DFT results

Li$_{2}$HF in No. 12; DFT-r2SCAN (remark: doubtful: it includes the strain energy of another functional's geometry); formation energy -1.78 eV/atom
Ta2Pt3 in I4/mmm; RPA@r²SCAN (remark: doubtful: it includes the strain energy of another functional's geometry); formation energy -0.65 eV/atom
In$_{2}$Al$_{2}$PN$_{3}$ in No. 156; DFT (LDA) (remark: doubtful: it includes the strain energy of another functional's geometry); formation energy -0.63 eV/atom
Ga$_{3}$AlSb$_{2}$PN in No. 6; DFT-HSE06; formation energy -0.23 eV/atom
Ge$_{5}$S$_{2}$Se$_{6}$Te$_{2}$ in No. 156; DFT-HSE06 (remark: doubtful: it includes the strain energy of another functional's geometry); formation energy -0.02 eV/atom
Ti6CN5 in P-31m; DFT (LDA); formation energy -1.86 eV/atom
Y4SbAs3 in Pm-3m; PET-OMAD-S (machine-learned potential); formation energy -1.45 eV/atom
Ba$_{2}$Rh$_{2}$Si$_{3}$Ge$_{3}$ in No. 5; LAK (remark: doubtful: it includes the strain energy of another functional's geometry); formation energy -0.44 eV/atom
Hf$_{3}$ZrS$_{2}$ in No. 164; DFT-HSE06; formation energy -1.16 eV/atom
In$_{3}$GaSe$_{4}$ in No. 63; mBEEF (remark: doubtful: it includes the strain energy of another functional's geometry); formation energy -0.47 eV/atom
Ta$_{3}$HfC$_{4}$ in No. 47; DFT-r2SCAN; formation energy -0.86 eV/atom
Bi$_{2}$O$_{2}$Se in No. 71; DFT (LDA); formation energy -1.05 eV/atom; vs experimental value: Bi2O2Se (I4/mmm): formation enthalpy -438 kJ/mol (give or take 0.035, at 298 K, from decomposition pressures)
Au$_{5}$InSb in No. 123; optB86b-vdW; formation energy -0.02 eV/atom
LaScSbTe in No. 160; DFT-r2SCAN; formation energy -1.47 eV/atom
Ca3Ag2Al in Cmmm; LAK (remark: doubtful: it includes the strain energy of another functional's geometry); formation energy -0.20 eV/atom
K$_{5}$NCl$_{2}$ in No. 166; vdW-DF3-opt2; formation energy -0.87 eV/atom
BaAu$_{2}$SiSe$_{2}$Te$_{2}$ in No. 5; r²SCAN+D3(BJ)-ATM; formation energy -0.72 eV/atom
InPO$_{2}$ in No. 166; SCAN (remark: doubtful: it includes the strain energy of another functional's geometry); formation energy -1.05 eV/atom
TiSi3C4 in R3m; DFT-HSE06; formation energy -0.23 eV/atom
ZnHg$_{4}$Te$_{5}$ in No. 160; PET-MAD-S 1.6 (machine-learned potential); formation energy -0.28 eV/atom
Al2Ga2P2AsSb in Pmm2; DFT-HSE06; formation energy -0.47 eV/atom
VCo in Pm-3m; TM; formation energy -0.14 eV/atom
AgGaSeTe in No. 24; DFT (LDA) (remark: doubtful: it includes the strain energy of another functional's geometry); formation energy -0.27 eV/atom
ZnGa$_{3}$N$_{4}$ in No. 215; PET-OMAD-S (machine-learned potential); formation energy -0.31 eV/atom